Simulation summary

Within r2SCAN meta-GGA, Zn2PtMg8 (C2/m) (remark: metallic, and in good metals electrons carry most of the heat) is found to have a bulk over shear modulus of 1.70, a longitudinal sound speed of 4.75 km/s, a transverse sound speed of 2.73 km/s, a mean sound speed of 3.03 km/s, a Debye temperature of 336 K and a minimum lattice thermal conductivity of 0.79 W/(m K).

bismuth telluride (Bi2Te3) (C2/m) was studied in r2SCAN+rVV10, where its bulk over shear modulus equals 1.83, its longitudinal sound speed equals 2.37 km/s, its transverse sound speed equals 1.33 km/s, its mean sound speed equals 1.48 km/s, its Debye temperature equals 134 K and its minimum lattice thermal conductivity equals 0.26 W/(m K). Measurements on Bi2Te3 (R-3m) find a longitudinal speed of sound of 2600 m/s, or 2.6 km/s (bulk reference value), a transverse speed of sound of 1.55 km/s (polycrystal, 300 K, resonant ultrasound), a mean speed of sound of 1.75 km/s (powder, 20 K, Debye average from the Debye level in nuclear inelastic scattering) and a Debye temperature of 155 K (calorimetric, near 0 K, from T^3 law).

UPt3Cs2Se6 (Fmmm) was studied in r2SCAN+rVV10, where its bulk over shear modulus equals 2.12, its longitudinal sound speed equals 2.48 km/s, its transverse sound speed equals 1.33 km/s, its mean sound speed equals 1.49 km/s, its Debye temperature equals 145 K and its minimum lattice thermal conductivity equals 0.31 W/(m K).

Within r2SCAN+U, TiNi4GeO8 (F-43m) is found to have a bulk over shear modulus of 2.49, a longitudinal sound speed of 7.41 km/s, a transverse sound speed of 3.79 km/s, a mean sound speed of 4.24 km/s, a Debye temperature of 582 K and a minimum lattice thermal conductivity of 1.8 W/(m K).

Within r2SCAN+U, MgV2O4 (P1) is found to have a bulk over shear modulus of 2.52, a longitudinal sound speed of 8.04 km/s, a transverse sound speed of 4.10 km/s, a mean sound speed of 4.59 km/s, a Debye temperature of 620 K and a minimum lattice thermal conductivity of 1.9 W/(m K).

Ti3TeO8 (P1) was studied in r2SCAN meta-GGA, where its bulk over shear modulus equals 0.62, its longitudinal sound speed equals 2.98 km/s, its transverse sound speed equals 2.13 km/s, its mean sound speed equals 2.31 km/s, its Debye temperature equals 261 K and its minimum lattice thermal conductivity equals 0.58 W/(m K).

Mo2Ca3Si3O12 (Ia-3d) was studied in r2SCAN+U, where its bulk over shear modulus equals 2.08, its longitudinal sound speed equals 7.53 km/s, its transverse sound speed equals 4.08 km/s, its mean sound speed equals 4.55 km/s, its Debye temperature equals 598 K and its minimum lattice thermal conductivity equals 1.7 W/(m K).

Y6GeSe5 (C2/m) was studied in r2SCAN meta-GGA (remark: metallic, and in good metals electrons carry most of the heat), where its bulk over shear modulus equals 1.71, its longitudinal sound speed equals 4.95 km/s, its transverse sound speed equals 2.84 km/s, its mean sound speed equals 3.15 km/s, its Debye temperature equals 324 K and its minimum lattice thermal conductivity equals 0.71 W/(m K).

RhZnY2O6 (P2_1/c) was studied in r2SCAN meta-GGA, where its bulk over shear modulus equals 2.69, its longitudinal sound speed equals 6.55 km/s, its transverse sound speed equals 3.26 km/s, its mean sound speed equals 3.66 km/s, its Debye temperature equals 484 K and its minimum lattice thermal conductivity equals 1.4 W/(m K).

Within r2SCAN meta-GGA, CuMn2Se4 (Fd-3m) (remark: metallic, and in good metals electrons carry most of the heat) is found to have a bulk over shear modulus of 2.91, a longitudinal sound speed of 4.29 km/s, a transverse sound speed of 2.08 km/s, a mean sound speed of 2.34 km/s, a Debye temperature of 255 K and a minimum lattice thermal conductivity of 0.63 W/(m K).

Within r2SCAN meta-GGA, Sc4Pt5In (P4/mmm) (remark: metallic, and in good metals electrons carry most of the heat) is found to have a bulk over shear modulus of 3.52, a longitudinal sound speed of 4.15 km/s, a transverse sound speed of 1.88 km/s, a mean sound speed of 2.12 km/s, a Debye temperature of 243 K and a minimum lattice thermal conductivity of 0.65 W/(m K).

Within r2SCAN meta-GGA, Mg6AuGa (I4/mmm) (remark: metallic, and in good metals electrons carry most of the heat) is found to have a bulk over shear modulus of 2.90, a longitudinal sound speed of 4.15 km/s, a transverse sound speed of 2.02 km/s, a mean sound speed of 2.27 km/s, a Debye temperature of 249 K and a minimum lattice thermal conductivity of 0.62 W/(m K).